crystal; symmetry; case; method; remark; result; measured
HfZr3Bi4; Pmmn; Na substituting for Hf, 1 in 4; HSE03; -; N(E) within ~0.4 eV of EF 0.499 states/eV per atom; -
monoclinic As4Ca3Pd2; C2/m; -; DFT (LDA); doubtful; N(E) within ~0.4 eV of EF 0.349 states/eV per atom; -
GaAl2N2P; Cm; -; PET-OMAD-S (machine-learned potential); -; "Hill-averaged shear modulus GH 60.92 GPa; Young's modulus (Voigt–Reuss–Hill average) 158.2 GPa; polycrystalline Poisson's ratio ν (Hill average) 0.299; empirical Vickers hardness estimate 9.198 GPa; polycrystalline P-wave velocity 7.570 km s⁻¹; transverse acoustic velocity vT in polycrystalline form 4.054 km s⁻¹"; -
orthorhombic As5Ga4In4Sb3; Amm2; -; DFT-PBEsol; -; "Hill-averaged shear modulus GH 28.15 GPa; Young's modulus (Voigt–Reuss–Hill average) 72.08 GPa; polycrystalline Poisson's ratio ν (Hill average) 0.280; empirical Vickers hardness estimate 4.251 GPa"; -
cubic GeO8Zn6; Fm-3m; -; DFT (LDA); doubtful: it includes the strain energy of another functional's geometry; enthalpy of formation -1.68 eV atom⁻¹; -
tetragonal ClNTh; P4/nmm; I substitutional on Cl, sublattice concentration 1/16; DFT-HSE06; -; "calculated widest DOS gap near the Fermi level EF 3.709 eV; calculated E_LUMO − E_HOMO 3.709 eV"; undoped ClNTh (P4/nmm): band gap 3.79 eV (UV-vis diffuse reflectance)
Hf2TiC2; C2/m; -; DFT-HSE06; -; N(E) within ~0.2 eV of EF 0.263 states/eV per atom; -
monoclinic ordered InSe0.75S0.25; Pm; ultrathin sheet, thickness of 2 layers; HISS; -; calculated bandgap 2.26 eV; -
hexagonal RuSb3Zr5; P6_3/mcm; Si substitutional on Sb, sublattice concentration 1/12; DFT-r2SCAN; -; "cell length a 8.638 Å; lattice constant c 5.866 Å; average nearest-neighbor distance at the 13-coordinate dopant site 3.138 Å; ΔV/V (per-atom volumes) -1.049 %"; -
hexagonal Fe3Pt; P6_3/mmc; (0001)-oriented surface, 19.2-Å-thick slab; DFT-r2SCAN; -; work function Φ 5.03 eV; -
cubic AsB; -; Ga substitutional on B, sublattice concentration 1/16; DFT-PBEsol; doubtful; substitution energy E_sub 0.77 eV; -
Rh2Ni2AsP; P4mm; -; DFT-PBEsol; -; N(E) within ~0.4 eV of EF 0.234 states/eV per atom; -
orthorhombic ordered LaP0.2As0.8; Immm; (100)-oriented surface, 8.6-Å-thick slab; DFT-HSE06; -; VBM depth below vacuum 3.56 eV; -
cubic HfIrSn; F-43m; -; PET-OMat-S (machine-learned potential); -; B0 137 GPa; -
orthorhombic Al5SrZn2; Immm; (010)-oriented surface, 14.6-Å-thick slab; r2SCAN+D4; -; work function Φ 4.00 eV; -
Pb3P2Se6; P-3; -; TM; -; directionally averaged hole effective mass (harmonic mean) 0.344 m0; -
trigonal Al3CoNiPtZr3; P3; -; DFT-HSE06; -; N(E) within ~0.4 eV of EF 0.300 states/eV per atom; -
tetragonal Cu2GeTe4Zn; I-4; In substitutional on Ge, sublattice concentration 1/5; DFT-HSE06; doubtful; "calculated widest DOS gap near the Fermi level EF 0.566 eV; calculated E_LUMO − E_HOMO 0.000 eV"; -
monoclinic Co3Ge3PdSi; Cm; (010)-oriented surface, 8.9-Å-thick slab; HSE12s; doubtful: it includes the strain energy of another functional's geometry; specific surface energy 1.58 J/m2; -
hexagonal La2Ni2PSb; P-6m2; Pt substitutional on Ni (next to 3 Sb), sublattice concentration 1/8; WC; doubtful: it includes the strain energy of another functional's geometry; substitution energy E_sub -0.48 eV; -
rhombohedral Ag2BaIn4Rh; R-3m; (11-20)-oriented surface, 11.5-Å-thick slab; DFT-PBEsol; doubtful; N(E) within ~0.2 eV of EF 0.436 states/eV per atom; -
monoclinic Ba2CaMoO6; C2/m; neutral Ba vacancy, 30-atom supercell; DFT-HSE06; doubtful: the run may have ended in a false, metastable or unconverged electronic or spin state; "calculated widest DOS gap near the Fermi level EF 2.124 eV; calculated E_LUMO − E_HOMO 0.000 eV; highest spin magnetic moment among all atomic sites 0.741 μB"; -
cubic AsMn2; F-43m; (110)-oriented surface, 3.9-Å-thick slab; DFT (LDA); doubtful; "N(E) within ~0.2 eV of EF 0.988 states/eV per atom; spin polarization ratio near the Fermi energy 13.67 %; highest spin magnetic moment among all atomic sites 2.607 μB"; -
Ta2VSi2; P4/mbm; (100) surface, 12.9 Å film; DFT-r2SCAN; -; "mean nearest-neighbour distance 2.484 Å; film thickness (nucleus to nucleus) 11.65 Å; shortest nearest-neighbor distance 2.395 Å"; -